{"formula": "tetragonal ZrTl", "sg": "P4/nmm", "case": "at the lattice parameters of ZrAg", "xc": "r²SCAN+rVV10", "density of states within about 0.2 eV of the Fermi level [states/eV per atom]": 1.102, "mean Fermi velocity [10⁵ m/s]": 3.160}
{"formula": "h-boron nitride", "case": "-1.5% (0001) biaxial strain", "xc": "LDA", "energy relative to the unstrained cell [meV/atom]": 14.44, "mean in-plane stress, positive in tension [GPa]": -18.27}
{"formula": "monoclinic PdZnP4", "sg": "Pc", "case": "under uniaxial strain of -3% in the [001] direction, other dimensions fixed", "xc": "HSE06@PBE", "calculated smallest direct gap [eV]": 1.375}
{"formula": "cubic lithium antimonide", "sg": "Fm-3m", "xc": "LDA", "calculated smallest direct gap [eV]": 2.668, "measured": "Li3Sb (Fm-3m): smallest direct gap 3.1 eV (film, optical)"}
{"formula": "anatase titania", "case": "-3% (110) biaxial strain", "xc": "GFN1-xTB (tight binding)", "lowest optical phonon at the zone centre (negative if imaginary) [cm⁻¹]": 33.16}
{"formula": "trigonal YBiAl2O6", "sg": "P-3m1", "case": "at the lattice parameters of LaBiAl2O6", "xc": "mBJ", "calculated smallest direct gap [eV]": 3.689}
{"formula": "fluorite-type PtGa2", "sg": "Fm-3m", "xc": "PBE", "density of states within about 0.2 eV of the Fermi level [states/eV per atom]": 0.425, "mean Fermi velocity [10⁵ m/s]": 9.738, "shear modulus (Hill average) [GPa]": 21.67, "Young's modulus (Hill average) [GPa]": 61.00, "elastic constant C11 [GPa]": 130.2, "elastic constant C12 [GPa]": 99.44}
{"formula": "HfWO5", "sg": "Amm2", "case": "on the lattice of TiWO5", "xc": "r2SCAN", "remark": "doubtful", "density of states within about 0.2 eV of the Fermi level [states/eV per atom]": 0.047}